{"formula": "fcc aluminium", "case": "at 20 GPa", "experiment": "Al (Fm-3m) at ambient pressure: electron–phonon coupling constant = 0.38 (by McMillan's formula)", "xc": "DFT (r2SCAN)", "λ_ep": 0.209, "electronic mean free path at T = 300 K [nm]": 57.39}
{"formula": "caesium auride (CsAu)", "sg": "Pm-3m, No. 221", "case": "-3.6% uniaxial strain along [001]", "xc": "DFT (r2SCAN)", "conduction-band effective mass [m0]": 0.24}
{"formula": "Lu3InC", "sg": "Pm-3m", "xc": "DFT-LDA", "V/N [A^3/atom]": 20.2}
{"formula": "graphite (carbon)", "sg": "P6_3/mmc, No. 194", "case": "-0.5% biaxial strain in the (0001) plane", "experiment": "unstrained C (graphite, P63/mmc): bulk modulus = 33.8 GPa (298 K, X-ray compression)", "xc": "rev-vdW-DF2", "incompressibility [GPa]": 168}
{"formula": "MoTi", "sg": "Pm-3m, No. 221", "xc": "DFT (PBEsol)", "incompressibility [GPa]": 185}
{"formula": "TiAgIrRu", "sg": "P3m1, No. 156", "xc": "DFT (r2SCAN)", "remark": "without LO-TO splitting", "top zone-centre optical mode [cm^-1]": 219}
{"formula": "In2Zn", "sg": "Fm-3m, No. 225", "xc": "DFT (PBEsol)", "lowest zone-center optical phonon frequency (negative if imaginary) [cm^-1]": 102.8, "electronic mean free path at T = 300 K [nm]": 11.41}
{"formula": "rock-salt strontium monoselenide", "sg": "Fm-3m, No. 225", "case": "-0.8% uniaxial strain along [110]", "xc": "DFT-LDA", "remark": "doubtful", "conduction-band effective mass [m0]": 0.34}
{"formula": "rock-salt LiCl", "sg": "Fm-3m", "case": "+3% biaxial strain in the (110) plane", "experiment": "unstrained LiCl (cubic, Fm-3m): density = 2.07 g/cm³ (298 K)", "xc": "DFT (r2SCAN)", "ρ_calc [g/cc]": 2.042, "mean nearest-neighbour distance [Å]": 2.565, "shortest Cl–neighbor distance in the first coordination shell [Å]": 2.565, "longest Cl–neighbour distance in the first coordination sphere [Å]": 2.622, "relative change in the (110) interplanar spacing [%]": -1.529}
{"formula": "AlBaGeH", "sg": "P3m1, No. 156", "xc": "PBEsol on HSE06 bands + SOC", "hole mobility in the ab plane at 300 K [cm²/Vs]": 204.3, "hole mobility along the c axis at 300 K [cm²/Vs]": 83.47, "hole mobility at 300 K averaged over directions in the strained plane [cm²/Vs]": 204.3, "p-type carrier mobility at 300 K, perpendicular to the plane of applied strain [cm²/Vs]": 83.47}
{"formula": "Ga2Al2La", "sg": "P-3m1, No. 164", "xc": "DFT (PBEsol)", "remark": "without LO-TO splitting", "top zone-centre optical mode [cm^-1]": 279}
{"formula": "Ti2HfCN2", "sg": "P3m1, No. 156", "xc": "PET-MAD-S 1.6 (machine-learned potential)", "remark": "without LO-TO splitting", "top zone-centre optical mode [cm^-1]": 630}
{"formula": "lithium zirconium nitride (Li2ZrN2)", "sg": "P-3m1, No. 164", "case": "+1.6% biaxial strain in the (0001) plane", "xc": "DFT (PBEsol)", "harmonic mean of the directional hole effective masses [m0]": 0.486, "G_VRH [GPa]": 114.0, "Young's modulus E in the Hill approximation [GPa]": 264.5, "C11 [GPa]": 335.2, "C12 [GPa]": 52.94}
{"formula": "half-Heusler titanium cobalt antimonide", "sg": "F-43m, No. 216", "case": "+1.2% biaxial strain in the (001) plane", "xc": "WC", "strain-induced change in total energy [meV atom⁻¹]": 4.672, "average in-plane stress (σ_xx + σ_yy)/2 (tensile > 0) [GPa]": 3.733}
{"formula": "SnSi3", "sg": "Fmm2", "xc": "DFT (r2SCAN)", "cell length a [Å]": 4.024, "b-axis lattice constant [Å]": 9.640, "unit-cell edge length c [Å]": 10.18, "ρ_calc [g/cc]": 3.414, "mean nearest-neighbour distance [Å]": 2.418, "shortest Si–neighbor distance in the first coordination shell [Å]": 2.373}
{"formula": "rock-salt barium sulphide", "experiment": "bulk modulus = 55.1 GPa (diamond-anvil powder XRD)", "xc": "DFT (PBE)", "incompressibility [GPa]": 42}
{"formula": "scandium monophosphide (ScP)", "sg": "Fm-3m, No. 225", "case": "on the lattice of ScAs", "xc": "DFT (PBEsol)", "λ_ep": 0.131, "electronic mean free path at T = 300 K [nm]": 24.03}
{"formula": "Au", "sg": "Fm-3m", "case": "-2% biaxial strain in the (001) plane", "experiment": "unstrained Au (Fm-3m): volume = 16.96 Å³/atom (diffraction)", "xc": "DFT (PBEsol)", "V/N [A^3/atom]": 16.9}
{"formula": "TiWTaC", "sg": "P-6m2", "xc": "DFT (r2SCAN)", "ρ_calc [g/cc]": 12.50, "mean nearest-neighbour distance [Å]": 2.320, "cell length a [Å]": 2.971, "unit-cell edge length c [Å]": 14.76, "Ta-site bond length averaged over the 12 nearest neighbours [Å]": 2.989}
{"formula": "Ir2P", "sg": "Fm-3m", "xc": "DFT (PBE)", "remark": "without LO-TO splitting", "top zone-centre optical mode [cm^-1]": 316}
{"formula": "delafossite CuInO2", "sg": "R-3m", "xc": "DFT-LDA", "C33 [GPa]": 376.5, "C44 [GPa]": 17.88, "Hill-averaged Poisson ratio": 0.380, "speed of sound (longitudinal, polycrystalline) [km/s]": 5.506, "aggregate shear-wave velocity V_S [km/s]": 2.419, "Debye temperature from elastic constants [K]": 344.3}
{"formula": "SrFI", "sg": "P4/nmm", "xc": "DFT (PBEsol)", "incompressibility [GPa]": 19}
{"formula": "AlInScN3", "sg": "P3m1, No. 156", "xc": "DFT (PBEsol)", "remark": "without LO-TO splitting", "top zone-centre optical mode [cm^-1]": 662}
{"formula": "ordered RuGe0.5Si0.5", "sg": "P4/mmm, No. 123", "xc": "DFT-LDA", "average Fermi velocity [10⁵ m/s]": 8.870}